Simulation summary

Q: What does r2SCAN meta-GGA give for BeOsSi in I4mm?
A: The volume is 11 Å³ per atom.

Task: estimate the r2SCAN-L result for PbAlO3 in Pm-3m.
Answer: volume 11 Å³ per atom

Q: What does r2SCAN meta-GGA give for K3H2F in Immm?
A: The volume is 21 Å³ per atom.

Q: What does rVV10 give for HfTiS2Se2 in P2/m?
A: The volume is 23 Å³ per atom.

Task: estimate the MACE-MPA-0 (machine-learned potential) result for Y2CoZn in Fm-3m.
Answer: volume 21 Å³ per atom

Q: What does r2SCAN meta-GGA give for CsCNSe in Pnma?
A: The volume is 28 Å³ per atom.

Q: What does PET-OMAD-S (machine-learned potential) give for SrMgAuAg in R3m?
A: The volume is 25 Å³ per atom.

Task: estimate the MACE-MPA-0 (machine-learned potential) result for Cs4AcY3Te8 in C2/m.
Answer: volume 42 Å³ per atom

Q: What does PET-OMat-S (machine-learned potential) give for SrN6 in Fddd?
A: The volume is 16 Å³ per atom.

Q: What does r2SCAN0 give for MgHgPb2P4 in I-4?
A: The volume is 26 Å³ per atom.

Q: What does r2SCAN+rVV10 give for HfMoZr2Se8 in C2/m?
A: The volume is 24 Å³ per atom.

Task: estimate the r2SCAN meta-GGA result for La2Ir2RuNi in C2/m.
Answer: volume 18 Å³ per atom

Q: What does r2SCAN meta-GGA give for WCo2Ni in I4/mmm?
A: The volume is 11 Å³ per atom.

As measured, CdO (Fm-3m) has a volume of 12.94 Å³/atom (diffraction).
Task: estimate the r2SCAN meta-GGA result for rock-salt cadmium monoxide.
Answer: volume 13 Å³ per atom

Task: estimate the PET-OMAD-S (machine-learned potential) result for Ti2V3C4 in C2/m.
Answer: volume 10 Å³ per atom

In the lab, Hf3N4 (I-43d) shows a volume of 10.75 Å³/atom (diffraction).
Task: estimate the GGA-PBEsol result for Hf3N4 in Pnma.
Answer: volume 12 Å³ per atom

Q: What does Stillinger-Weber (force field) give for Cd3Hg9S10Se2 in Pm?
A: The volume is 26 Å³ per atom.

Task: estimate the r2SCAN meta-GGA result for CsNaZnS2 in C2/c.
Answer: volume 26 Å³ per atom

Task: estimate the HSE06 hybrid DFT result for ordered Mg0.25Hg0.75S in P-43m.
Answer: volume 25 Å³ per atom

Task: estimate the r2SCAN+D3(BJ) result for WMoSTe2Se in Pm.
Answer: volume 23 Å³ per atom

Task: estimate the HSE06 hybrid DFT result for Co3In2O8 in C2/m.
Answer: volume 10 Å³ per atom

Task: estimate the PET-OMAD-S (machine-learned potential) result for In8Ga4Sb9P3 in Fmm2.
Answer: volume 30 Å³ per atom

Q: What does GGA-PBEsol give for Ni2CoRu3Si4 in P2/m?
A: The volume is 13 Å³ per atom.

Task: estimate the optB88-vdW result for RbAgZnS2 in Cmme.
Answer: volume 25 Å³ per atom